DFT results

1. Pt3Sn (Pm-3m), lattice fixed to that of Ti3Sn: DFT-PBE mean distance to the nearest neighbour 2.944 Å, mean distance from the Pt site to its 12 nearest neighbours 2.944 Å
2. Al2In3N6Sc (P3m1), ε_[0001] = +3%, uniaxial: PET-OMAD-S (machine-learned potential) energy relative to the unstrained cell 8.179 meV/atom, uniaxial stress, positive in tension 6.547 GPa
3. Hf2Mo3N6W (P3m1), ε_[0001] = -1.6%, uniaxial: PET-OMAD-S (machine-learned potential) energy relative to the unstrained cell 4.092 meV/atom, uniaxial stress, positive in tension -7.961 GPa
4. Al2As3Ga4N3 (P3m1), ε_biax = -3% in the (0001) plane: DFT-r2SCAN strain normal to the (0001) plane 1.926 %
5. rock-salt SrTe (Fm-3m): LAK formation energy -1.91 eV per atom
6. zinc-blende GaP (F-43m), ε_[110] = -1%, uniaxial: DFT (LDA) volume 19.8 Å³ per atom; vs observed: unstrained GaP (F-43m): volume = 20.24 Å³/atom (diffraction)
7. BaFe2HfO6 (P4/mmm): DFT-PBE elastic constant C13 82.53 GPa, elastic constant C33 288.1 GPa, elastic constant C44 75.38 GPa, Poisson's ratio (Hill average) 0.326
8. SnGe7Si4 (P3m1), +2% biaxial strain in the (0001) plane: DFT (LDA) volume 22.6 Å³ per atom
9. CsPt2Se3 (R-3m), pressurized to 2 GPa: DFT-PBE change in volume -7.356 %
10. MgSn5O6 (P4mm): DFT-PBE (remark: doubtful: it includes the strain energy of another functional's geometry) formation energy -1.31 eV per atom
11. Nb3O8Ta (C222), ε_biax = +1% in the (100) plane: DFT-PBEsol volume 11.9 Å³ per atom
12. MgHfO3 (Cmce): DFT (LDA) calculated smallest direct gap 3.272 eV
13. HfO6PbSr2 (Fm-3m): DFT-r2SCAN volume 14.5 Å³ per atom
14. GaNi6Si2 (P-62m): PET-OMat-S (machine-learned potential) formation energy -0.44 eV per atom
15. S2V, ultrathin sheet, in-plane εxx = εyy = +1%: SevenNet-l3i5+D3(BJ) (machine-learned potential) energy relative to the unstrained cell 2.312 meV/atom, mean in-plane stress, positive in tension 1.280 N/m
16. SnGeC14 (P-4m2), at 4 GPa: DFT-PBE lattice constant a 5.552 Å, lattice constant c 3.930 Å, density 4.928 g/cm³, mean distance to the nearest neighbour 1.665 Å, shortest distance from Sn to its first shell of neighbours 1.940 Å, longest distance from Sn to its first shell of neighbours 1.940 Å